First-principles data

Task: estimate the PBEsol result for ZrWSe₅ [I4mm, no. 107].
Answer: theoretical Eg 0.00 eV

Q: What does PBE give for LiNbTeO₆ [R3, no. 146] (remark: doubtful)?
A: The lattice parameter c is 13.60 angstrom.

Q: What does PBE+D3(BJ) give for ordered Ge₀.₅Si₀.₅O₂ [Cmmm, no. 65] (remark: without LO-TO splitting)?
A: The highest optical phonon frequency at Γ is 861 cm-1.

Task: estimate the PBEsol result for Tl₂PdCl₄ [P4/mmm, no. 123].
Answer: theoretical Eg 0.77 eV

Q: What does LDA give for Fe3Co [Cmmm]?
A: The net spin moment is 1.97 Bohr magnetons per atom.
Measurements on Fe3Co (phase not stated) find a saturation moment per atom of 2.5 μB (approximate peak value of Fe-Co alloys near this composition).

Task: estimate the PBE+D3(BJ) result for PtSSe [P3m1] (P3m1 order with 25% unlike pairs).
Answer: electronic DOS in a window of about ±0.4 eV centered on the Fermi energy 0.210 states/eV per atom

Task: estimate the PBE result for TiMoN2 [R-3m] (remark: doubtful: it includes the strain energy of another functional's geometry).
Answer: formation energy per atom -0.99 eV per atom

Q: What does PET-OMAD-S+D3(BJ) (machine-learned potential) give for W₃MoS₆Te₂ [Pm, no. 6] (biaxially strained by +1.5% in the (001) plane, cell otherwise fixed)?
A: The E_strained − E_unstrained is 6.593 meV atom⁻¹ and the average in-plane stress (tensile positive) is 3.729 GPa.

Q: What does PBEsol give for SnSiGe2 [P-4m2] (+2.4% uniaxial strain along [001])?
A: The atomic volume is 26.0 A^3/atom.

Q: What does PBE give for GeHf₂O₆ [C222, no. 21] (biaxially strained by +1% in the (100) plane)?
A: The E_strained − E_unstrained is 1.039 meV atom⁻¹ and the average in-plane stress (tensile positive) is 0.818 GPa.

Q: What does LDA give for MgLu₂O₄ [I4/mmm, no. 139] (under an applied pressure of 4.5 GPa) (remark: without LO-TO splitting)?
A: The highest optical phonon frequency at Γ is 1000 cm-1.

Task: estimate the PBEsol result for Pb2LaNbO6 [Fm-3m].
Answer: density ρ 7.823 g/cc, mean NN distance 2.220 angstrom, lattice parameter along the a axis 8.573 angstrom and average of the 12 shortest interatomic distances from the Pb site 3.036 angstrom

Task: estimate the PET-MAD-S 1.6+D3(BJ) (machine-learned potential) result for Ga2PAs [Cmm2] (-3% uniaxial strain along [100]).
Answer: atomic volume 20.8 A^3/atom

Q: What does PBE give for Cu₂CdHfO₄ [P3̄m1, no. 164]?
A: The atomic volume is 14.5 A^3/atom.

Task: estimate the r2SCAN result for CsLuC₂O₆ [C2/c, no. 15] (+1% uniaxial strain parallel to [100]).
Answer: conduction-band effective mass 1.06 mₑ

Q: What does PBE+D3(BJ) give for Mo3VS4Se4 [P3m1] (+1% biaxial strain in the (0001) plane)?
A: The electronic DOS in a window of about ±0.4 eV centered on the Fermi energy is 0.143 states/eV per atom, the spin polarization near the Fermi level is -21.66 %, the highest spin magnetic moment among all atomic sites is 0.786 μB, the E_strained − E_unstrained is 2.613 meV atom⁻¹ and the average in-plane stress (tensile positive) is 2.293 GPa.

Q: What does PBE give for rutile tungsten dioxide?
A: The atomic volume is 11.3 A^3/atom.
Measurements on WO2 (P21/c) find a volume of 11.09 Å³/atom (diffraction).

Task: estimate the SevenNet-l3i5 (machine-learned potential) result for YGaO₃ [R3̄c, no. 167].
Answer: softest optical mode frequency at q = 0 (negative if unstable) -129.6 cm-1

Q: What does PBEsol give for AsNbO₄ [P4̄m2, no. 115]?
A: The density ρ is 5.939 g/cc, the mean NN distance is 2.011 angstrom, the lattice parameter along the a axis is 3.496 angstrom, the lattice parameter c is 5.305 angstrom and the average of the 4 shortest interatomic distances from the As site is 2.065 angstrom.

Q: What does vdW-DF-cx give for ordered Sn₀.₅Ge₀.₅O₂ [Pmn2₁, no. 31]?
A: The atomic volume is 11.2 A^3/atom.

Q: What does optB88-vdW give for Cr2PAs [P-6m2] (at 3 GPa)?
A: The net spin moment is 1.07 Bohr magnetons per atom.

Q: What does PBEsol give for NiSnC [F-43m]?
A: The softest optical mode frequency at q = 0 (negative if unstable) is -152.4 cm-1.

Task: estimate the PET-MAD-S 1.6+D3(BJ) (machine-learned potential) result for Ag₆Cr₂O₈BrCl [P4mm, no. 99] (-1% uniaxial strain parallel to [100]).
Answer: E_strained − E_unstrained 0.269 meV atom⁻¹ and uniaxial normal stress (compression negative) -0.538 GPa

Task: estimate the LAK result for 10H-silicon carbide [P3m1, no. 156] (-2.4% uniaxial strain parallel to [0001]).
Answer: theoretical minimum direct band gap 4.011 eV
As measured, unstrained SiC (3C, F-43m) has a smallest direct gap of 6.0 eV (298 K).